Q: What does DFT (PBEsol) give for BaSrZnMoO6 [F-43m, #216]?
A: The cell volume per atom is 12.7 Å3/atom.

Q: What does PET-OMat-S (machine-learned potential) give for Mg2ZnO3 [Immm, #71] (uniaxial [001] strain of +0.8%)?
A: The cell volume per atom is 9.9 Å3/atom.

Q: What does r2SCAN+SOC give for Mo3AlGa2Sb3 [Fmm2, #42] (-0.8% biaxial strain parallel to (100))?
A: The cell volume per atom is 16.9 Å3/atom.

Q: What does MACE-MPA-0 (machine-learned potential) give for Zr4AgGa [I422, #97] (uniaxial [100] strain of -1.6%)?
A: The cell volume per atom is 21.2 Å3/atom.

Task: estimate the DFT (PBEsol) result for BaRh2Sb2 [I4/mmm, #139].
Answer: cell volume per atom 24.0 Å3/atom

Task: estimate the DFT (r2SCAN) result for rhombohedral double perovskite Ba2BiTaO6.
Answer: cell volume per atom 15.8 Å3/atom

Task: estimate the OFR2 result for ordered Sc0.75In0.25N [Pm-3m, #221] (pressure: 1.5 GPa).
Answer: cell volume per atom 11.6 Å3/atom

Task: estimate the DFT (PBEsol) result for TiMoSb [I4mm, #107].
Answer: cell volume per atom 17.0 Å3/atom

Task: estimate the DFT (LDA) result for rock-salt TiN [Fm-3m] (-1.2% biaxial strain in the (111) plane).
Answer: cell volume per atom 9.0 Å3/atom
In experiments on unstrained TiN (Fm-3m), the volume is 9.51 Å³/atom (diffraction).

Q: What does rVV10 give for WSeS [P-6m2, #187] (superlattice, 2/2 stacking)?
A: The cell volume per atom is 19.9 Å3/atom.

Task: estimate the DFT (LDA) result for Ag2HgSnSe2Te2 [Fmm2, #42].
Answer: cell volume per atom 29.4 Å3/atom

Q: What does HSE06+D3(BJ) give for K2ThI2Br4 [C2/m, #12]?
A: The cell volume per atom is 40.5 Å3/atom.

Q: What does DFT (PBEsol) give for TiMg2 [P6/mmm, #191]?
A: The cell volume per atom is 19.7 Å3/atom.

Task: estimate the DFT (PBEsol) result for Ta4NbTiC3 [P3m1, #156].
Answer: cell volume per atom 13.5 Å3/atom

Q: What does DFT (r2SCAN) give for MnPtCu2 [I4/mmm, #139]?
A: The cell volume per atom is 13.2 Å3/atom.

Q: What does DFT (LDA) give for CdCu2O3 [Pmmn, #59]?
A: The cell volume per atom is 11.5 Å3/atom.

Q: What does r2SCAN+SOC give for NbW2Au3 [P4/mmm]?
A: The cell volume per atom is 16.5 Å3/atom.

Task: estimate the DFT (PBEsol) result for TaIr [Cmcm].
Answer: cell volume per atom 16.1 Å3/atom
Measurements on TaIr (Pmma) find a volume of 15.47 Å³/atom (diffraction).

Q: What does DFT (PBEsol) give for Bi2SiO5 [Cmc21, #36] (uniaxial [100] strain of -2%)?
A: The cell volume per atom is 13.7 Å3/atom.

Q: What does DFT (PBEsol) give for MgB2C2 [I4/mcm, #140]?
A: The cell volume per atom is 9.0 Å3/atom.

Q: What does r2SCAN+D3(BJ)-ATM give for ordered In0.75Ga0.25As0.25Sb0.75 [Pm, #6]?
A: The cell volume per atom is 31.5 Å3/atom.

Task: estimate the N12 result for Nb5As2P3 [P-6m2].
Answer: cell volume per atom 15.7 Å3/atom

Task: estimate the DFT (PBEsol) result for Sr2Ca2Zn2BiAs3 [Cm, #8].
Answer: cell volume per atom 25.7 Å3/atom

Q: What does rVV10 give for GaBrI2 [P-1] (at 4 GPa)?
A: The cell volume per atom is 31.2 Å3/atom.

Q: What does DFT (PBEsol) give for double perovskite Ba2ScNbO6 (pressure: 4 GPa)?
A: The cell volume per atom is 13.4 Å3/atom.

Task: estimate the DFT (PBEsol) result for Na2Pb2S3 [C2/m, #12].
Answer: cell volume per atom 28.3 Å3/atom

Q: What does WC give for Ba3Ag2Cd2As4 [P-3m1]?
A: The cell volume per atom is 26.7 Å3/atom.

Task: estimate the hybrid DFT (HSE06) result for Cu3AsS4 [P-43m] (+3% biaxial strain in the (111) plane).
Answer: cell volume per atom 19.2 Å3/atom
In experiments on unstrained Cu3AsS4 (Pmn21), the volume is 18.37 Å³/atom (diffraction).

Q: What does hybrid DFT (HSE06) give for NbNiCuIn [F-43m, #216]?
A: The cell volume per atom is 14.9 Å3/atom.

Task: estimate the TM result for MgAl2O4 [Cmcm] (-0.5% uniaxial strain along [001]).
Answer: cell volume per atom 8.5 Å3/atom
Experimentally, unstrained MgAl2O4 (Fd-3m) has a volume of 9.42 Å³/atom (diffraction).

Q: What does hybrid DFT (HSE06) give for Mn4Zn3GaSi4 [Amm2, #38] (remark: doubtful)?
A: The cell volume per atom is 15.8 Å3/atom.

Q: What does vdW-DF-cx give for ordered SnSSe0.5Te0.5 [P3m1, #156] (uniaxial [1-100] strain of +1%)?
A: The cell volume per atom is 25.9 Å3/atom.